First-principles data

* La2PtSe4 [#14]: r2SCAN+rVV10 calculated minimum direct band gap 1.22 eV
* lithium niobate-type magnesium titanate: HSE06 hybrid DFT calculated minimum direct band gap 5.31 eV; vs experimental value: MgTiO3 (geikielite, R-3): band gap 3.7 eV
* Be3ScN3 [#194]: HSE06 hybrid DFT calculated minimum direct band gap 3.61 eV
* Cu11O8(AsO4)2 [#2]: r2SCANh calculated minimum direct band gap 1.54 eV, ρ 5.89 g cm⁻³, formation energy with respect to competing phases 37 meV/atom
* MgNi3CoMnO7 [#12]: HSE06 hybrid DFT calculated minimum direct band gap 2.90 eV, ρ 5.66 g cm⁻³, formation energy with respect to competing phases 65 meV/atom
* monoclinic lithium metavanadate: HSE06 hybrid DFT calculated minimum direct band gap 4.77 eV; vs experimental value: band gap 3.1 eV (powder, 295 K, diffuse reflectance)
* YMnSiO5 [#15]: r2SCAN meta-GGA calculated minimum direct band gap 1.69 eV
* AgH2F3 [C2/c]: HSE06 hybrid DFT calculated minimum direct band gap 4.35 eV
* Cu4VO4 [#71]: HSE06 hybrid DFT calculated minimum direct band gap 2.00 eV, ρ 5.71 g cm⁻³
* CsTlMnCl6 [F-43m]: HSE06 hybrid DFT calculated minimum direct band gap 0.82 eV, ρ 3.69 g cm⁻³, formation energy with respect to competing phases 107 meV/atom
* CuInCr4S8 [#216]: HSE06 hybrid DFT calculated minimum direct band gap 1.84 eV
* BaZn2S3 [Cmc21]: r2SCAN meta-GGA calculated minimum direct band gap 2.86 eV
* Fe4Mo3O15 [#143]: r2SCAN+U calculated minimum direct band gap 2.66 eV
* TlAg2IO6 [#148]: HSE06 hybrid DFT calculated minimum direct band gap 0.30 eV
* BaLaCu2O4 [Pmma]: HSE06 hybrid DFT calculated minimum direct band gap 3.03 eV, ρ 6.22 g cm⁻³, formation energy with respect to competing phases 35 meV/atom
* BiMg3O5 [#2]: r2SCAN+rVV10 calculated minimum direct band gap 1.57 eV
* Ga3TiO6 [#2]: r2SCAN+U calculated minimum direct band gap 1.14 eV
* Cs6WAs4 [#215]: HSE06 hybrid DFT calculated minimum direct band gap 0.46 eV
* BaMn2Sb2 [I4/mmm]: HSE06 hybrid DFT calculated minimum direct band gap 1.16 eV; vs experimental value: band gap 0.41 eV (tetragonal ThCr2Si2-type, four-probe electrical resistivity)
* CaY2Te4 [#10]: HSE06 hybrid DFT calculated minimum direct band gap 1.22 eV, calculated electronic band gap Eg with SOC included 0.91 eV
* LiAl3Si2N6 [Pmc21]: HSE06 hybrid DFT calculated minimum direct band gap 5.52 eV, ρ 3.18 g cm⁻³, formation energy with respect to competing phases 37 meV/atom
* RuWO5 [#9]: r2SCAN+rVV10 calculated minimum direct band gap 0.22 eV
* Tl2Mg3PdO8 [R-3m]: HSE06 hybrid DFT calculated minimum direct band gap 2.78 eV
* FeInO3 [#62]: HSE06 hybrid DFT calculated minimum direct band gap 3.44 eV, calculated electronic band gap Eg with SOC included 2.98 eV